First-principles data

## cubic barium silicide, -1% biaxial strain in the (111) plane
r²SCAN results
volume: 25 Å³/atom
experimental value: unstrained BaSi2 (P-3m1): volume 25.20 Å³/atom (diffraction)

## cubic Be3ZnSe4 (space group #215), +1% biaxial strain in the (110) plane
r²SCAN results
volume: 19 Å³/atom

## rhombohedral Al2C3N6 (space group #167)
HSE results
volume: 11 Å³/atom

## monoclinic V5Ni (space group #10), +1.5% biaxial strain in the (001) plane
BEEF-vdW results
volume: 13 Å³/atom

## hexagonal Ag3Al5 (space group #187)
rSCAN results
volume: 16 Å³/atom

## LaYPd2Ga2 (space group P-3m1)
GGA-PBEsol results
volume: 20 Å³/atom

## monoclinic InGa3O6 (space group #8)
HSE results
volume: 11 Å³/atom

## SrCaPI (space group R3m)
HSE results
volume: 32 Å³/atom

## monoclinic Sc6AsPS4 (space group #12)
BEEF-vdW results
volume: 19 Å³/atom

## trigonal Ti2W7 (space group #164)
EAM (force field) results
volume: 16 Å³/atom

## monoclinic Na2TiCrTe4 (space group #10)
GGA-PBEsol results
volume: 26 Å³/atom

## tetragonal CaCo2SiSn (space group #107)
BEEF-vdW results
volume: 18 Å³/atom

## hexagonal molybdenum monophosphide, -3% biaxial strain in the (11-20) plane
HSE results
volume: 14 Å³/atom
experimental value: unstrained MoP (P-6m2): volume 14.35 Å³/atom (diffraction)

## trigonal CoAuCu (space group #156), +2% biaxial strain in the (11-20) plane
GGA-PBEsol results
volume: 14 Å³/atom

## tetragonal Cu4Al3GaGe4 (space group #107)
PET-OMat-S (machine-learned potential) results
volume: 16 Å³/atom

## orthorhombic LiSc2In (space group #63)
HSE results
volume: 22 Å³/atom